Computed values

- Ga2BSbAs2 (11-20) in #156, 9.7 Å film: r²SCAN+D3(BJ)-ATM electron affinity 4.16 eV
- Mg3Au, (0001) film, about 13 Å thick, with In for the outermost Mg: PBE mean distance to the nearest neighbour 2.798 Å, height between the outermost atoms 11.87 Å, distance from a replaced site to the nearest atom of the rest of the film 3.097 Å
- PtSe in #131, Sb at the Se position, 1 in 16: optB88-vdW (remark: doubtful: it includes the strain energy of another functional's geometry) substitution energy 0.94 eV
- WMoS4 in #12: HSE06 theoretical smallest direct gap 2.161 eV [measured: Mo0.5W0.5S2 (alloy, P63/mmc): smallest direct gap 1.86 eV (300 K, A exciton transition energy, exciton binding not added)]
- GeSi4 in #12, neutral Ge interstitial, 30-atom cell: PBE largest shift of a host atom 0.170 Å
- InAl2P3 in #156: rVV10 energy of formation 0.12 eV per atom
- MoReS2Se2 in #8, sheet, 2 layers: PBE+D3(BJ) work function 4.20 eV
- Ta3Nb in Fm-3m, W substituting for Ta (next to 4 Nb and 4 Ta), 1 in 24: optB88-vdW (remark: doubtful: it includes the strain energy of another functional's geometry) substitution energy -0.13 eV
- RuCoSi2 (0 0 1) in #4, 4.6 Å film: r2SCAN density of states within about 0.2 eV of the Fermi level 0.629 states/eV per atom
- ZrTi5N6 in C2/m: PBE density of states within about 0.4 eV of the Fermi level 0.399 states/eV per atom
- tetragonal WO3 in P4/ncc, neutral O vacancy (next to 1 W), 32-atom cell, W-rich: r2SCAN defect formation energy 0.57 eV
- Pt3CuAl4 in R3: PET-OMAD-S (machine-learned potential) bulk modulus 165 GPa
- PtNiGe in I-4m2, Zn substituting for Ni, 12.5% Zn: PBE density of states within about 0.4 eV of the Fermi level 0.382 states/eV per atom
- α-BeCl2 in Ibam, Te substituting for Cl, 25% Te: r²SCAN+D3(BJ) net spin moment of the cell 1 μB, largest spin moment on one atom 0.494 μB
- Lu2Pt2BiSb (11-20) in #160, 6.9 Å film: PBEsol mean distance to the nearest neighbour 2.741 Å, distance between the film's outermost nuclei 5.167 Å, shortest distance between two atoms 2.651 Å
- CuInSSe (11-20) in #160, 8.0 Å film: HSE06 theoretical smallest direct gap 1.221 eV [measured: bulk CuInSSe (alloy, I-42d): band gap 1.2 eV]